We ran r²SCAN on the (100) facet of LaOPZn (space group P4/nmm, #129) (12.0 Å thin film) and found that its calculated direct band gap is 1.420 eV. In the lab, bulk LaOPZn (P4/nmm) shows a band gap of 1.5 eV (approximate).

When the (110) surface of GaTaO4 (space group Pnc2) (8.5 Å film) is calculated with HISS, the calculated direct band gap is 5.911 eV.

We ran r²SCAN on the (100) facet of MgSe2TeZn2 (space group Imm2, #44) (6.2 Å thin film) and found that its calculated direct band gap is 2.665 eV.

We ran MS1 on the (0001) facet of hexagonal H3LaO3 (space group P6_3/m, #176) (7.6 Å thin film) and found that its calculated direct band gap is 4.698 eV.

We ran optB86b-vdW on the (11-20) facet of CsHNaP (space group P3m1, #156) (15.2 Å thin film) and found that its calculated direct band gap is 0.889 eV.

We ran HISS on the (001) facet of tolovkite (IrSSb) (15.1 Å thin film) and found that its calculated direct band gap is 1.432 eV.

We ran r²SCAN on the (010) facet of MgSe4TeZn4 (space group Imm2, #44) (8.2 Å thin film) and found that its calculated direct band gap is 2.177 eV.

When the (100) facet of C3HfSi2 (space group Imm2, #44) (8.0 Å thin film) is calculated with GGA-PBEsol, the calculated direct band gap is 0.845 eV.

We ran sX-LDA on the (110) facet of Ag2As2Si (space group I-42d, #122) (9.6 Å thin film) and found that its calculated direct band gap is 1.410 eV.

When the (101) surface of Rb2ZrCl4Br2 (space group I4/m) (6.0 Å film) is calculated with HSE12, the calculated direct band gap is 5.082 eV. When bulk Rb2ZrCl4Br2 (alloy, Fm-3m) is measured, the optical gap is 3.78 eV (optical band gap).

We ran GGA-PBEsol on the (010) facet of Cd2HgS5Zn2 (space group Cm, #8) (4.0 Å thin film) and found that its calculated direct band gap is 2.038 eV.

We ran HSE on the (100) facet of AsCuSe (space group Pnma, #62) (11.6 Å thin film) (remark: doubtful) and found that its calculated direct band gap is 0.296 eV.